Within DFT-LDA, In3GaS4 (I-42m) is found to have an atomic volume of 22.3 Å^3/atom. zinc-blende InSb was studied in DFT (PBE), where its atomic volume equals 36.9 Å^3/atom. Experiment gives it a volume of 34.12 Å³/atom (diffraction). Within DFT (PBE), rock-salt LiCl (Fm-3m) (+1% biaxial strain in the (001) plane) is found to have an atomic volume of 17.4 Å^3/atom. In experiments on unstrained LiCl (Fm-3m), the volume is 17.00 Å³/atom (diffraction). In4P3Sb (Amm2) was studied in PET-OMAD-S (machine-learned potential), where its atomic volume equals 27.5 Å^3/atom. Within DFT (PBE), rock-salt InN is found to have an atomic volume of 13.0 Å^3/atom. Experiment gives InN (P63mc) a volume of 15.39 Å³/atom (diffraction). HfCoGa5 (P4/mmm) (-0.5% biaxial strain in the (001) plane) was studied in MACE-MPA-0 (machine-learned potential), where its atomic volume equals 15.9 Å^3/atom. Within DFT-LDA, Ni (Fm-3m) is found to have an atomic volume of 10.0 Å^3/atom. In the lab, Ni (Fm-3m) shows a volume of 10.94 Å³/atom (diffraction). Within rigid-ion Morse (force field), Zr2GeSiO8 (I-4) (-3% uniaxial strain along [100]) is found to have an atomic volume of 10.1 Å^3/atom. Within DFT (PBE), InGaO3 (P63/mmc) is found to have an atomic volume of 12.0 Å^3/atom. In the lab, it shows a volume of 11.42 Å³/atom (diffraction). Within PET-OMat-S (machine-learned potential), Nb4TaVC2N4 (Cm) (+1% uniaxial strain along [100]) is found to have an atomic volume of 11.0 Å^3/atom. Zr2SSe3 (P-3m1) (P-3m1 order with 25% unlike pairs) was studied in GFN1-xTB (tight binding) (remark: doubtful: it relaxed to a cell whose proportions differ from the given one's by over 8%), where its atomic volume equals 23.7 Å^3/atom. ScYAl2O6 (P-3m1) (-3% biaxial strain in the (0001) plane) was studied in PET-OMat-S (machine-learned potential), where its atomic volume equals 11.0 Å^3/atom. GaNbC2 (P63mc) (+1.5% biaxial strain in the (11-20) plane) was studied in DFT (PBEsol), where its atomic volume equals 13.5 Å^3/atom. M-type LuTaO4 (C2/c) was studied in SevenNet-0 (machine-learned potential), where its atomic volume equals 12.0 Å^3/atom. Experiment gives LuTaO4 (P2/c) a volume of 11.92 Å³/atom (diffraction). Within GFN1-xTB (tight binding), GaP (P63/mmc) (at 1.5 GPa) is found to have an atomic volume of 27.0 Å^3/atom. As measured, GaP (F-43m) at ambient pressure has a volume of 20.24 Å³/atom (diffraction). Within DFT-LDA, layered perovskite Sr2MoO4 (I4/mmm) is found to have an atomic volume of 13.5 Å^3/atom.